Computed values

formula & symmetry & system & theory & remark & result & lab value \\
\hline
rhombohedral ZnIn2S4 & R3m & - & PET-MAD-S 1.6+D3(BJ) (machine-learned potential) & - & mean atomic volume 22.7 Å³ per atom & volume 22.65 Å³/atom (diffraction) \\
1T-Se$_2$Ti & - & two-dimensional crystal, layer count 4 & LDA (VWN) & - & near-Fermi-level density of states (DOS, window half-width ≈ 0.2 eV) 0.322 states/eV per atom & - \\
triclinic As$_7$Ga$_5$In$_2$ & P1, No. 1 & neutral V$_\text{As}$ (site 2 of 7), 28-atom cell, chemical potentials of the pure elements & revPBE & doubtful: it includes the strain energy of another functional's geometry & defect formation energy 2.51 eV & - \\
Ta2CrSi6 & C222 & - & r²SCAN+rVV10 & - & near-Fermi-level density of states (DOS, window half-width ≈ 0.2 eV) 0.368 states/eV per atom & - \\
ZnHgSTe & P3m1 & - & HSE06 hybrid DFT & - & computed band-gap energy 0.63 eV & - \\
orthorhombic AlAsGaSb & Pmm2, No. 25 & Zn$_\text{Ga}$, 1-in-8 replacement & MACE-MPA-0 (machine-learned potential) & - & substitutional energy 0.20 eV & - \\
(110)-oriented chalcopyrite CuGaSe$_2$ surface & - & 5.9-Å-thick slab & r2SCAN meta-GGA & doubtful: it includes the strain energy of another functional's geometry & γ$_{surf}$ 0.40 J/m2 & - \\
orthorhombic BaCaGa$_4$O$_8$ & Imm2, No. 44 & neutral H$_\text{i}$, 28-atom cell, chemical potentials of the pure elements & DFT-LDA & doubtful: it includes the strain energy of another functional's geometry & defect formation energy 0.98 eV & - \\
Zr2Sn2S5Se3 & Pm & sheet, 1 layer & PET-OMAD-S+D3(BJ) (machine-learned potential) & - & ΔH$_f$ -0.83 eV per atom & - \\
Hf2S2SeTe & Pm & sheet, 1 layer & PBE+D3(BJ) & - & cleavage energy 0.40 J/m2 & - \\
cubic Al$_4$AsN$_3$ & P$\bar{4}$3m, No. 215 & Si$_\text{N}$, 1-in-12 replacement & HSE06 hybrid DFT & - & computed largest E$_g$ near the Fermi energy 0.287 eV; computed energy separation between the highest filled and lowest empty states 0.000 eV & - \\
Mo2S3Se & P3m1 & neutral S-on-Se antisite, 24-atom cell, from the pure elements & PET-OMat-S+D3(BJ) (machine-learned potential) & - & defect formation energy -0.55 eV & - \\